InGa2Al3Sb6 (No. 5) / PET-OMAD-S+D3(BJ) (machine-learned potential) / volume: 29 Å³ per atom
Cu2ZnSnS4 (I-4) / GGA-PBEsol / volume: 19 Å³ per atom [experiment: volume 20.02 Å³/atom (293 K, diffraction)]
rhombohedral aluminum carbide / PET-OMAD-S+D3(BJ) (machine-learned potential) / volume: 11 Å³ per atom [experiment: volume 11.42 Å³/atom (diffraction)]
HfZrTaN3 (No. 5) / GGA-PBEsol / volume: 11 Å³ per atom